DFT-PBE predicts that SiGe (P-3m1) (+1.5% biaxial strain in the (0001) plane) has an atomic volume of 22.6 A^3/atom.

Stillinger-Weber (force field) gives CdZn5S6 (P3m1) (+2% biaxial strain in the (0001) plane) an atomic volume of 21.0 A^3/atom.

DFT-PBEsol gives EuPbSeTe (#160) (ε_biax = -1.5% in the (0001) plane) an atomic volume of 30.3 A^3/atom.

PET-OMat-S (machine-learned potential) predicts that HgCr₂S₄ (#227) (uniaxially strained by -3% along [110]) has an atomic volume of 19.5 A^3/atom.

In experiments on CrN (Fm-3m), the volume is 8.92 Å³/atom (diffraction). DFT-PBE gives rock-salt CrN (Fm-3m) (remark: not the ground state; doubtful) an atomic volume of 9.1 A^3/atom.

DFT (LDA) predicts that FeCoB (#46) has an atomic volume of 8.3 A^3/atom.

PBE+D3(BJ) gives InGa₃Se₂S₂ (#156) (ε_biax = -1.5% in the (0001) plane) an atomic volume of 23.8 A^3/atom.

MACE-MPA-0 (machine-learned potential) gives Ti₂HfO₅ (#8) (ε_biax = +2.4% in the (001) plane) an atomic volume of 12.6 A^3/atom.

PBE+D3(BJ) predicts that Mo₄S₅SeTe₂ (#156) has an atomic volume of 19.0 A^3/atom.

PBE+U predicts that LiMn₂HgF₇ (#74) has an atomic volume of 13.9 A^3/atom.

PET-OMAD-S (machine-learned potential) gives ordered In₀.₂₅Sc₀.₇₅N (#25) an atomic volume of 13.5 A^3/atom.

Experiment gives BiFeO3 (R3c) a volume of 12.46 Å³/atom (298 K, diffraction). DFT-r2SCAN gives BiFeO₃ (#161) (remark: not the ground state; doubtful) an atomic volume of 12.7 A^3/atom.

DFT-r2SCAN gives Ti₄CN₃ (#47) (at a pressure of 6 GPa) an atomic volume of 9.4 A^3/atom.

PET-MAD-S 1.6 (machine-learned potential) predicts that ZrNb₂N₃ (#71) (ε_biax = +2% in the (001) plane) has an atomic volume of 11.5 A^3/atom.

SevenNet-l3i5 (machine-learned potential) predicts that ordered In₀.₇₅Sc₀.₂₅N (#156) has an atomic volume of 15.7 A^3/atom.

r2SCAN+D3(BJ)-ATM predicts that Ba₂BiNbO₆ (#123) (at a pressure of 5 GPa) has an atomic volume of 15.1 A^3/atom.

PET-OMat-S (machine-learned potential) predicts that Sc₂InAlN₄ (#12) (uniaxially strained by +0.8% along [100]) has an atomic volume of 11.2 A^3/atom.

r2SCAN+D3(BJ) predicts that B2NP (Cmm2) (at 3 GPa) has an atomic volume of 11.8 A^3/atom.

PET-OMat-S (machine-learned potential) predicts that ZrTi3Si3Ge (Pm) (-1.6% biaxial strain in the (001) plane) has an atomic volume of 15.7 A^3/atom.

SevenNet-l3i5 (machine-learned potential) gives TaAl (#123) an atomic volume of 16.8 A^3/atom.

PET-OMat-S (machine-learned potential) predicts that NiCu₃ (#123) has an atomic volume of 11.5 A^3/atom.

DFT (LDA) predicts that TiMoSi₂ (#25) has an atomic volume of 14.1 A^3/atom.

DFT-PBEsol predicts that Hf3Si3N8 (R3) has an atomic volume of 11.5 A^3/atom.

PET-OMat-S (machine-learned potential) gives ordered ZnS₀.₅Se₀.₅ (#156) an atomic volume of 21.9 A^3/atom.

MACE-MPA-0 (machine-learned potential) predicts that VNbO4 (Cmmm) (-3% uniaxial strain along [100]) has an atomic volume of 11.4 A^3/atom.

In the lab, SiC (P63mc) shows a volume of 10.34 Å³/atom (8-layer polytype, diffraction). CHGNet 0.3.0 (machine-learned potential) predicts that 8H-SiC (P63mc) has an atomic volume of 10.5 A^3/atom.

As measured, NbN (P63/mmc) has a volume of 10.55 Å³/atom (diffraction). DFT-PBEsol predicts that anti-NiAs-type NbN has an atomic volume of 10.6 A^3/atom.

When Ir (Fm-3m) is measured, the volume is 14.15 Å³/atom (diffraction). DFT-PBE predicts that fcc Ir (Fm-3m) has an atomic volume of 14.4 A^3/atom.

rev-vdW-DF2 gives GeBi₃SbS₇ (#156) (ε_biax = -2% in the (0001) plane) an atomic volume of 24.2 A^3/atom.

DFT-r2SCAN gives TaSiCSn (#25) an atomic volume of 16.9 A^3/atom.

DFT-PBE predicts that RuSb₄ (#14) has an atomic volume of 25.8 A^3/atom.

PET-OMAD-S (machine-learned potential) gives SeMoO₆ (#123) (at a pressure of 2.5 GPa) an atomic volume of 12.6 A^3/atom.